We ran HSE06@PBE on Ga4SeS3 (P3m1) ((0001) plane strained biaxially by +1.6%) and found that its theoretical E_g (direct) is 1.749 eV.
We ran DFT (PBE) on a sheet of Bi2Te3 and found that its theoretical E_g (direct) is 1.299 eV.
When AlB3N4 (Pmm2) (at 1 GPa) is calculated with DFT (LDA), the theoretical E_g (direct) is 2.650 eV.
When InAlSe2 (Cm) (-1% uniaxial strain along [100]) is calculated with PBE0@PBE, the theoretical E_g (direct) is 2.609 eV.
We ran HSE06@PBE on In2GaAl3P2N4 (P1) (under biaxial strain of +3.6% in the (001) plane, other dimensions fixed) and found that its theoretical E_g (direct) is 1.800 eV.
When Ge3Si3N8 (R3) (same cell size and shape as Hf3Si3N8) is calculated with HSE06@PBE, the theoretical E_g (direct) is 1.759 eV.
When Ba2CdHgTe4 (Pmn21) is calculated with HSE06@PBE, the theoretical E_g (direct) is 1.625 eV.
We ran DFT (r2SCAN) on Ga6P5As (P3m1) (+4.5% shear strain between [0001] and [1-100]) and found that its theoretical E_g (direct) is 1.372 eV.
When MgHfO3 (R3c) is calculated with PBE+U, the theoretical E_g (direct) is 5.184 eV.
We ran hybrid DFT (HSE06) on PbSi4C5 (R3m) (-1.2% biaxial strain in the (0001) plane) and found that its theoretical E_g (direct) is 1.606 eV.
When YIn2GaO6 (R3) is calculated with DFT (PBE), the theoretical E_g (direct) is 2.212 eV.
We ran HSE06@PBE on cubic perovskite BaZrO3 ((110) plane strained biaxially by +0.8%) and found that its theoretical E_g (direct) is 5.133 eV. When unstrained BaZrO3 (cubic perovskite, Pm-3m) is measured, the smallest direct gap is 4.86 eV (UV-visible transmittance).
When BiCu3S3 (R-3) (-1.6% biaxial strain in the (0001) plane) is calculated with DFT (PBEsol), the theoretical E_g (direct) is 0.839 eV. When BiCu3S3 (P212121) is measured, the smallest direct gap is 1.18 eV (film, 80 K, optical absorption onset).
When In2GaAlO6 (Cm) is calculated with DFT (PBE), the theoretical E_g (direct) is 1.804 eV.
When Mg3Al2N4 (C2/c) (under uniaxial strain of +2.4% in the [100] direction) is calculated with DFT (r2SCAN), the theoretical E_g (direct) is 3.426 eV.
We ran PBE0@PBE on InGaPAs (Pmm2) and found that its theoretical E_g (direct) is 1.615 eV.
We ran HSE06@PBE on berlinite-type GaPO4 and found that its theoretical E_g (direct) is 6.446 eV. When GaPO4 (P3121) is measured, the band gap is 7.1 eV.
When HfTiO4 (I41md) is calculated with GW (G0W0 from PBE), the theoretical E_g (direct) is 4.109 eV.
When InAl2N3 (I-4m2) (same cell size and shape as GaAl2N3) is calculated with DFT (r2SCAN), the theoretical E_g (direct) is 2.776 eV.
We ran DFT (r2SCAN) on Na5MnO5 (C2/c) (ferromagnetic (001) planes stacked antiferromagnetically) and found that its theoretical E_g (direct) is 1.544 eV.
When Hf2Zr3O10 (R-3m) is calculated with DFT (PBE), the theoretical E_g (direct) is 3.660 eV.
When PbAs2O6 (P-31m) is calculated with RPBE, the theoretical E_g (direct) is 2.417 eV.
When W3MoO12 (P4/mmm) (+2.4% biaxial strain in the (110) plane) is calculated with HSE06@PBE, the theoretical E_g (direct) is 1.845 eV.
We ran HSE03 on Sc5AlN6 (P31m) and found that its theoretical E_g (direct) is 1.608 eV.